| Crystal | Symmetry | Case | Theory | Remark | Result | expt. |
|---|---|---|---|---|---|---|
| Sr2HfTiO6 | P4/mmm | at p = 2.5 GPa | PBEsol | - | a-axis length 3.997 angstrom; cell length c 7.926 angstrom; mass density 6.526 g/cc; mean nearest-neighbour (NN) spacing 2.121 angstrom; shortest Ti nearest-neighbour distance 1.905 angstrom; maximum distance from Ti to its first-shell neighbors 1.998 angstrom | - |
| ScAlN2 | Cm | (010) biaxial strain, ε = -1% | SCAN | - | directional harmonic mean hole mass ⟨1/m_h*⟩⁻¹ 2.767 m0 | - |
| monoclinic CaC2-III | - | - | r²SCAN | doubtful: it includes the strain energy of another functional's geometry | ΔE (vs. I4/mmm phase) -4.06 meV/atom | - |
| rock-salt LuS | - | - | PBEsol | - | volume 18.7 Å³ per atom | volume = 19.12 Å³/atom (diffraction) |
| Sr4La2Mn6O13 | Fmmm | - | PBE+U | - | a-axis length 7.920 angstrom; b 8.318 angstrom; cell length c 23.41 angstrom | - |
| ScB5N6 | P-6m2 | - | MACE-MPA-0 (machine-learned potential) | doubtful: it includes the strain energy of another functional's geometry | formation energy -0.19 eV per atom | - |
| CoPd | P-6m2 | - | PBEsol | - | volume 12.8 Å³ per atom | - |
| Rh5B4 | P63/mmc | at p = 5 GPa | r²SCAN | - | volume strain ε_V -1.779 % | - |
| ScInO3 | C2/m | - | PBEsol | - | formation energy -2.55 eV per atom | - |
| CoPtNi2Si4 | P21/m | - | PBE | - | formation energy -0.56 eV per atom | - |
| RuFe | Pm-3m | - | PET-OMat-S (machine-learned potential) | - | formation energy 0.17 eV per atom | - |
| WSi2 | P6/mmm | - | LDA | - | minimum optical phonon frequency ω_min at the Γ point (imaginary modes negative) -128.8 cm^-1 | - |
| VFe | Pm-3m | - | PET-OMat-S (machine-learned potential) | - | volume 11.9 Å³ per atom | volume = 12.32 Å³/atom (diffraction) |
| Mg2CdPI2Cl | P4/mmm | - | PET-OMAD-S (machine-learned potential) | - | Voigt–Reuss–Hill shear modulus 31.12 GPa; Hill Young's modulus E_H 78.30 GPa; elastic stiffness coefficient c11 99.84 GPa; elastic stiffness coefficient c12 33.10 GPa; elastic stiffness coefficient c13 29.76 GPa; elastic stiffness coefficient c33 100.7 GPa | - |
| VMoN2 | P-3m1 | - | LDA | - | electronic DOS in a window of about ±0.2 eV centered on the Fermi energy 0.465 states/eV per atom; avg. Fermi velocity v_F 5.002 10⁵ m/s | - |
| AgTe | F-43m | - | r²SCAN | - | calculated band gap 0.00 eV | AgTe (orthorhombic, Pnma): band gap = 0.73 eV |